## strontium hexafluorotitanate (SrTiF6) [No. 166], (0001) biaxial strain, ε = -0.75%
PBEsol results
average volume per atom: 12.7 Å^3/atom

## SrIr3B2 [No. 191]
OFR2 results
average volume per atom: 13.7 Å^3/atom

## PdAuNiSn2 [No. 156], (10-10) biaxial strain, ε = +0.5%
optB88-vdW results
average volume per atom: 19.4 Å^3/atom

## Pt3Au6ZnHg2 [No. 35], (100) biaxial strain, ε = -1%
PBEsol results
average volume per atom: 16.6 Å^3/atom

## Lu3S2 [No. 166]
PET-OMat-S (machine-learned potential) results
average volume per atom: 22.1 Å^3/atom

## eta-AuSn4 [No. 68]
HSE06 results
average volume per atom: 25.4 Å^3/atom
observed: AuSn4 (Aea2): volume = 24.84 Å³/atom (diffraction)

## ZrSi2C3 [No. 44], +3% axial strain in the [010] direction
PET-OMAD-S (machine-learned potential) results
average volume per atom: 12.1 Å^3/atom

## SrZn2O3 [Immm], -3% biaxial strain in the (001) plane
PBEsol results
average volume per atom: 11.8 Å^3/atom